Computed values

GAM run on L12 Mn3Ge [Pm-3m], +1.6% biaxial strain in the (111) plane finished: V/N = 15 Å³ per atom
PET-MAD-S 1.6 (machine-learned potential) run on Rh-Sn compound RhSn2 [Cmce], under uniaxial strain of -2% in the [100] direction finished: V/N = 20 Å³ per atom [observed: unstrained RhSn2 (I4/mcm): volume = 19.37 Å³/atom (diffraction)]
PET-MAD-S 1.6 (machine-learned potential) run on strontium lead tungsten oxide SrPbW2O8 [I-4] finished: V/N = 15 Å³ per atom
PBEsol run on ordered In0.5Ga0.5Sb [Cmmm] finished: V/N = 24 Å³ per atom
mBEEF run on AuCd-type MoPt finished: V/N = 15 Å³ per atom
r2SCAN run on Cd4Sb2Te [I4/mmm] finished: V/N = 33 Å³ per atom
PBEsol run on CdGa4As4Se [R3m], under uniaxial strain of +3% in the [11-20] direction finished: V/N = 24 Å³ per atom
r2SCAN run on Sc-Cd-Cu-Zn compound Sc4CdCu2Zn [R-3m], +0.75% biaxial strain parallel to (0001) finished: V/N = 19 Å³ per atom
PET-OMAD-S (machine-learned potential) run on La-In-Ga compound LaInGa [P63/mmc] finished: V/N = 25 Å³ per atom
r2SCAN run on In2Al2As3Sb [R3m] finished: V/N = 27 Å³ per atom
SCAN0 run on ordered SrTe0.5Se0.5 [P4/mmm] finished: V/N = 31 Å³ per atom
PET-OMat-S (machine-learned potential) run on cubic cesium manganese chloride, -3% biaxial strain parallel to (001) finished: V/N = 26 Å³ per atom [observed: unstrained CsMnCl3 (R3m): volume = 28.11 Å³/atom (diffraction)]
PBEsol run on NiCo2Al3 [I4/mmm] finished: V/N = 11 Å³ per atom
PBEsol run on calcium cobalt copper oxide Ca2Co2CuO5 [Amm2], -1% biaxial strain parallel to (001) (remark: doubtful) finished: V/N = 11 Å³ per atom
PBEsol run on Ca-Pt-Al-Ga compound CaPt2AlGa [P4/nmm] finished: V/N = 18 Å³ per atom
PBEsol run on MgHg4SSe4 [R3m] finished: V/N = 28 Å³ per atom
PBEsol run on cesium indium antimonide Cs2InSb [P21/m] finished: V/N = 47 Å³ per atom
GFN1-xTB (tight binding) run on Bi3Se4 [R-3m] (remark: doubtful: it relaxed to a cell whose proportions differ from the given one's by over 8%) finished: V/N = 26 Å³ per atom [observed: volume = 29.67 Å³/atom (diffraction)]
PBEsol run on La-Ru-Sn compound La3RuSn [Fmmm] finished: V/N = 27 Å³ per atom
SevenNet-0+D3(BJ) (machine-learned potential) run on Ba3Sc4O9 [R-3] (remark: doubtful) finished: V/N = 15 Å³ per atom
HSE06 run on lead cadmium selenide PbCdSe2 [P3m1], at 8 GPa finished: V/N = 29 Å³ per atom
HSE06 run on sodium cadmium bromide Na2CdBr4 [Cmmm], under uniaxial strain of -2.25% in the [001] direction finished: V/N = 30 Å³ per atom
SevenNet-0 (machine-learned potential) run on In2Al2NP3 [P3m1] finished: V/N = 21 Å³ per atom
SevenNet-0 (machine-learned potential) run on Ti6C5S [C2/m] finished: V/N = 11 Å³ per atom
PBEsol run on CdScAlSe2Te2 [C2] finished: V/N = 30 Å³ per atom
SevenNet-l3i5 (machine-learned potential) run on In6P2AsSb3 [P3m1] finished: V/N = 32 Å³ per atom
HSE06 run on lanthanum tantalate (LaTaO4) [Pbca], +2.4% biaxial strain parallel to (001) finished: V/N = 14 Å³ per atom [observed: unstrained LaTaO4 (Pbca): volume = 13.66 Å³/atom (diffraction)]
MACE-MPA-0 (machine-learned potential) run on antifluorite potassium hexabromoosmate, under uniaxial strain of -2% in the [111] direction finished: V/N = 33 Å³ per atom [observed: unstrained K2OsBr6 (Fm-3m): volume = 30.35 Å³/atom (diffraction)]
PBEsol run on platinum palladium germanide PtPd3Ge2 [P-6m2] finished: V/N = 15 Å³ per atom
SevenNet-l3i5 (machine-learned potential) run on beryllium copper lead selenide BeCu2PbSe4 [Ama2] finished: V/N = 23 Å³ per atom
r2SCAN run on titanium ruthenium molybdenum nitride TiRu2MoN4 [P-3m1], at 3 GPa finished: V/N = 10 Å³ per atom
rVV10 run on Ca2MnO3Br [P4/nmm] (remark: not the ground state) finished: V/N = 16 Å³ per atom